{"formula": "VTlN2", "sg": "Fd-3m", "xc": "PET-MAD-S 1.6 (machine-learned potential)", "Hill shear modulus [GPa]": 26.68, "Hill-averaged Young's modulus [GPa]": 74.07, "C11 [GPa]": 130.6, "C12 [GPa]": 100.5, "C44 [GPa]": 39.06, "isotropic Poisson ratio (VRH)": 0.388}
{"formula": "Zn2Cd5Se2Te5", "sg": "R3m", "case": "uniaxial strain ε = +1.6% along [0001]", "xc": "DFT-HSE06", "calculated smallest valence-to-conduction band gap at the same k-point [eV]": 0.982}
{"formula": "Ni7Re", "sg": "Fm-3m", "xc": "PBEsol+SOC", "net magnetic moment μ [Bohr magnetons per atom]": 0.22}
{"formula": "C2H6Se6", "sg": "P21/c", "xc": "rVV10", "ΔE_f [eV per atom]": 0.26}
{"formula": "CuLa2N3", "sg": "Immm", "case": "biaxially strained by +2.4% in the (100) plane", "xc": "DFT-HSE06", "calculated band-gap energy [eV]": 0.00}
{"formula": "ZrPd5Ag2", "sg": "I4/mmm", "xc": "EAM (force field)", "lowest q = 0 optical phonon frequency ν_opt (minus sign if imaginary) [cm^-1]": 81.86}
{"formula": "CN", "sg": "Pnnm", "xc": "DFT-r2SCAN", "lattice constant a [Å]": 3.937, "b lattice parameter [Å]": 5.296, "lattice parameter c [Å]": 2.366, "ρ [g/cm3]": 3.502, "average nearest-neighbor distance [Å]": 1.428, "smallest separation between any carbon atom and another atom [Å]": 1.428, "expt.": "a = 3.935 Å (single crystal, synchrotron single-crystal XRD, on the paper's own axes)"}
{"formula": "TeAsBr", "sg": "C2/m", "case": "in the unit cell of TeAsI", "xc": "r2SCAN+D3(BJ)", "m_e* [m_0]": 0.31}
{"formula": "SrNi2In2", "sg": "C2/m", "xc": "DFT-r2SCAN", "Θ_D (elastic) [K]": 243.4}
{"formula": "PtCoFe9Mn", "sg": "I4/mmm", "case": "I4/mmm chemical order, 0% hetero-pairs", "xc": "DFT-r2SCAN", "average volume per atom [Å^3/atom]": 12.2}
{"formula": "RuCo4Al5", "sg": "P4/mmm", "xc": "DFT-HSE06", "calculated band-gap energy [eV]": 0.00}
{"formula": "C2H8IN", "sg": "C2/m", "xc": "vdW-DF", "m_e* [m_0]": 0.87}
{"formula": "NbVO5", "sg": "P4/nmm", "case": "+1.5% strain along the [100] axis, no transverse cell relaxation", "xc": "r2SCAN+D3(BJ)", "calculated band-gap energy [eV]": 1.63}
{"formula": "Hg4PbS3Se2", "sg": "I4mm", "xc": "DFT-r2SCAN", "ΔE_f [eV per atom]": -0.16}
{"formula": "Au4Pd3Hf2", "sg": "C2/m", "xc": "DFT-PBEsol", "DOS near E_F (about ±0.2 eV) [states/eV per atom]": 0.315, "Hill shear modulus [GPa]": 63.64, "Hill-averaged Young's modulus [GPa]": 171.6, "isotropic Poisson ratio (VRH)": 0.348, "longitudinal wave speed c_L in a polycrystal [km/s]": 4.094, "transverse sound velocity v_t of the polycrystalline aggregate [km/s]": 1.974}
{"formula": "Pt5Ni2RuTi2", "sg": "P4/mmm", "xc": "DFT-PBEsol", "incompressibility [GPa]": 250}
{"formula": "CuLa3", "sg": "Imm2", "xc": "PET-OMat-S (machine-learned potential)", "average volume per atom [Å^3/atom]": 30.6}
{"formula": "C5H9Br4Hg2NO2", "sg": "P1", "xc": "HSE06+D3", "calculated band-gap energy [eV]": 4.13}
{"formula": "antifluorite Li2S", "sg": "Fm-3m", "xc": "DFT-PBEsol", "incompressibility [GPa]": 42, "expt.": "bulk modulus = 52 GPa"}
{"formula": "CoPtNiSi3", "sg": "Pmm2", "xc": "DFT (LDA)", "remark": "doubtful: it includes the strain energy of another functional's geometry", "ΔE_f [eV per atom]": -0.40}
{"formula": "PdK2H6", "sg": "Fm-3m", "xc": "DFT-r2SCAN", "ΔE_f [eV per atom]": -0.29}
{"formula": "La6Al2NO", "sg": "Fm-3m", "case": "-3% biaxial strain in the (110) plane", "xc": "MACE-MPA-0 (machine-learned potential)", "average volume per atom [Å^3/atom]": 24.9}
{"formula": "Ni3CuAl2", "sg": "P3m1", "xc": "MACE-MPA-0 (machine-learned potential)", "remark": "without LO-TO splitting", "highest Γ-point phonon frequency [cm^-1]": 335}
{"formula": "ordered In1.5Al0.5NP", "sg": "Pmm2", "xc": "r2SCAN-L", "DOS near E_F (about ±0.2 eV) [states/eV per atom]": 0.078}